Computed values

r2SCAN+rVV10 run on BaHfSe3 (I4/mcm) finished: calculated smallest direct gap = 1.283 eV
r2SCANh run on GeAs4S7 (P-3m1) finished: calculated smallest direct gap = 1.086 eV
HSE06 run on BeTe (F-43m) finished: calculated smallest direct gap = 4.469 eV; vs observed: smallest direct gap = 4.1 eV (zinc blende, 300 K, optical reflection)
HSE06 run on double perovskite Ba2MgWO6 (Fm-3m) finished: calculated smallest direct gap = 4.424 eV
HSE06 run on CaPb2Te3 (P-3m1) finished: calculated smallest direct gap = 1.643 eV, shear modulus (Hill average) = 24.69 GPa, Young's modulus (Hill average) = 61.75 GPa, elastic constant C11 = 71.91 GPa, elastic constant C12 = 20.36 GPa, elastic constant C13 = 31.05 GPa
rVV10 run on C10H8N6 (P21/c) finished: calculated smallest direct gap = 3.106 eV
HSEsol+SOC run on HgZn4S3Se2 (Imm2) finished: calculated smallest direct gap = 1.678 eV
r2SCAN0 run on Al2Se3S2 (Cm), uniaxial strain ∥ [010]: +2%, transverse dimensions constant finished: calculated smallest direct gap = 3.889 eV
LC-ωPBE run on Pb6Cd4Se4TeS5 (Pm), [100] axis strained uniaxially by -3% finished: calculated smallest direct gap = 4.639 eV
LDA run on BaScLiSSe2 (Cmcm) finished: calculated smallest direct gap = 1.372 eV
LDA run on orthorhombic Sb2Se3 (Pnma) finished: calculated smallest direct gap = 0.786 eV; vs observed: smallest direct gap = 1.17 eV (orthorhombic, 298 K)
AM05 run on Mg2CuAlSe4 (I-4), at p = 6 GPa finished: calculated smallest direct gap = 2.031 eV
CAM-B3LYP run on Sc2SO5 (P1), at p = 5 GPa finished: calculated smallest direct gap = 8.767 eV
HISS+SOC run on SrSb4O6Br2 (I4/mmm), +0.75% equibiaxial strain in (001) finished: calculated smallest direct gap = 1.875 eV
HSE06@PBE run on Mg2Cd3ZnS6 (P2/m) finished: calculated smallest direct gap = 1.854 eV
DD-RSH-CAM run on C4H15B11Br6Si (P-1) finished: calculated smallest direct gap = 6.709 eV
HSE06+D3 run on C16H10ZnN4O2 (P-1) finished: calculated smallest direct gap = 3.509 eV
HSE06 run on γ-TeO2, +4.5% shear, axes [010] and [100] finished: calculated smallest direct gap = 4.555 eV, energy relative to the unstrained cell = 2.557 meV/atom, shear stress = 1.102 GPa; vs observed: unstrained TeO2 (alpha-TeO2 (paratellurite), P41212): smallest direct gap = 3.79 eV (powder, diffuse reflectance spectroscopy)
DD-RSH-CAM run on Sc2S2Se (Immm), +3% shear, axes [001] and [100] finished: calculated smallest direct gap = 2.836 eV
HSE06 run on andalusite (Al2SiO5), +1.8% shear, axes [100] and [001] finished: calculated smallest direct gap = 6.828 eV; vs observed: unstrained Al2SiO5 (andalusite, Pnnm): band gap = 9.2 eV (300 K, normal-incidence specular reflectance)
r2SCAN+D3(BJ) run on alpha-CO, at p = 1.5 GPa finished: calculated smallest direct gap = 6.035 eV
LDA run on rock-salt GaN (Fm-3m), ε_biax = +1.5% in the (110) plane, all other strains zero finished: calculated smallest direct gap = 2.751 eV; vs observed: unstrained GaN (2H, P63mc): band gap = 3.4 eV
DSH run on GeO2 (P2_1/c) finished: calculated smallest direct gap = 8.215 eV; vs observed: GeO2 (rutile, P42/mnm): band gap = 4.68 eV
HSE06 run on Pb4GeTe5 (I4) finished: calculated smallest direct gap = 1.299 eV